Compound	Symmetry	Case	Theory	Remark	Result	experiment
Ga2BP3	No. 156	-1.2% uniaxial strain along [0001]	DFT (PBEsol)	-	computed smallest valence-to-conduction band gap at the same k-point 0.850 eV	-
NaSnP	No. 160	-	DD-RSH-CAM	-	computed smallest valence-to-conduction band gap at the same k-point 1.804 eV	-
Pb3Sc4O9	No. 148	-	M06-SX	-	computed smallest valence-to-conduction band gap at the same k-point 3.640 eV	-
SrZnO2	No. 166	-	mBJ	-	computed smallest valence-to-conduction band gap at the same k-point 4.616 eV	SrZnO2 (Pnma): band gap = 3.95 eV (nanostructure, optical absorption edge)
ferroelectric LiNbO3	No. 161	-	HSE06 hybrid DFT	-	computed smallest valence-to-conduction band gap at the same k-point 5.096 eV	smallest direct gap = 4.0 eV (single crystal, 298 K, direct transition)
Sr2PbS3	No. 164	-	HSE06 hybrid DFT	-	computed smallest valence-to-conduction band gap at the same k-point 2.768 eV; harmonic mean of the directional hole effective masses 0.493 m0	-
AuTlBr4	No. 12	-0.75% biaxial strain in the (010) plane	CAM-B3LYP	-	computed smallest valence-to-conduction band gap at the same k-point 4.297 eV	-
CdMgSTe	Pmm2	-2.25% biaxial strain in the (100) plane, other dimensions held	TM	-	computed smallest valence-to-conduction band gap at the same k-point 1.199 eV	-
Zn4S3Se	R3m	-	DFT (PBEsol)	-	computed smallest valence-to-conduction band gap at the same k-point 1.531 eV	-
TiS2	No. 29	-	SCAN	-	computed smallest valence-to-conduction band gap at the same k-point 0.728 eV	-
KGeAs	R3m	-	HSE06 hybrid DFT	-	computed smallest valence-to-conduction band gap at the same k-point 1.027 eV	-
W2Se3Te	P-6m2	-	HSE06+D3(BJ)	-	computed smallest valence-to-conduction band gap at the same k-point 1.466 eV; G_VRH 58.35 GPa; polycrystalline Young's modulus (Hill) 137.2 GPa; C11 223.6 GPa; C12 38.90 GPa; C13 17.56 GPa	-
Zn2InGa3O8	R-3m	-	WC	-	computed smallest valence-to-conduction band gap at the same k-point 2.031 eV	-
ScBiO3	R-3	-	evGW0@PBEsol	-	computed smallest valence-to-conduction band gap at the same k-point 3.223 eV	-
SnBi4S7	No. 164	-2.4% uniaxial strain along [11-20]	rVV10	-	computed smallest valence-to-conduction band gap at the same k-point 0.542 eV	-
CuInTe2	I-42d	+3.6% shear strain between [110] and [001]	revTPSS	doubtful: the gap is so narrow that the bands may be crossed or inverted	computed smallest valence-to-conduction band gap at the same k-point 0.150 eV	unstrained CuInTe2 (I-42d): band gap = 0.95 eV
MgGeSe2	No. 166	-	AM05	-	computed smallest valence-to-conduction band gap at the same k-point 0.962 eV	-
Cu2CdSiS4	No. 31	-	GW (G0W0@r2SCAN)	doubtful: the differences between the cells may be largely numerical noise or rounding	computed smallest valence-to-conduction band gap at the same k-point 1.918 eV	band gap = 2.45 eV (orthorhombic)
Pb5SnS5Se	No. 156	+2.4% biaxial strain in the (0001) plane	TASK	-	computed smallest valence-to-conduction band gap at the same k-point 1.156 eV	-
CsAg2F3	No. 71	-	GW (G0W0@r2SCAN)	-	computed smallest valence-to-conduction band gap at the same k-point 3.847 eV	-
chalcopyrite CuInS2	-	-	rSCAN	-	computed smallest valence-to-conduction band gap at the same k-point 0.347 eV	band gap = 1.54 eV (direct)
MgSeO4	No. 82	-	HSE06 hybrid DFT	-	computed smallest valence-to-conduction band gap at the same k-point 6.212 eV	-
Li3SbSe4	No. 121	-	HSE06 hybrid DFT	-	computed smallest valence-to-conduction band gap at the same k-point 2.547 eV	-
Sn3O2I2	C2/m	-	HSE06 hybrid DFT	-	computed smallest valence-to-conduction band gap at the same k-point 1.566 eV	-
NaIBr6	No. 148	-	HSE06 hybrid DFT	-	computed smallest valence-to-conduction band gap at the same k-point 2.776 eV; G_VRH 3.92 GPa; polycrystalline Young's modulus (Hill) 10.21 GPa; C11 13.44 GPa; C12 4.57 GPa; C13 5.95 GPa	-
MgZn3O4	P-43m	at 2 GPa	HSE06 hybrid DFT	-	computed smallest valence-to-conduction band gap at the same k-point 2.952 eV	MgZn3O4 (alloy, P63mc): band gap = 3.83 eV (film, optical absorption)
α-HgS	-	-1.5% biaxial strain in the (10-10) plane	mTASK	-	computed smallest valence-to-conduction band gap at the same k-point 2.386 eV	unstrained HgS (P3221): band gap = 2.0 eV
SrAgRhH6	No. 216	on the lattice of CaAgRhH6	MS2	-	computed smallest valence-to-conduction band gap at the same k-point 3.549 eV	-
Pb4CdS3Se2	No. 160	-	HSE06 hybrid DFT	-	computed smallest valence-to-conduction band gap at the same k-point 0.969 eV	-
KAuO2	No. 12	-	DFT (PBEsol)	-	computed smallest valence-to-conduction band gap at the same k-point 1.748 eV	-
Sn2F3I	No. 63	-	DFT (PBEsol)	-	computed smallest valence-to-conduction band gap at the same k-point 2.411 eV	-
cubic CdS	No. 216	+1% biaxial strain in the (110) plane	DD-PBE0	-	computed smallest valence-to-conduction band gap at the same k-point 2.023 eV	unstrained CdS (sphalerite, F-43m): band gap = 2.42 eV (298 K)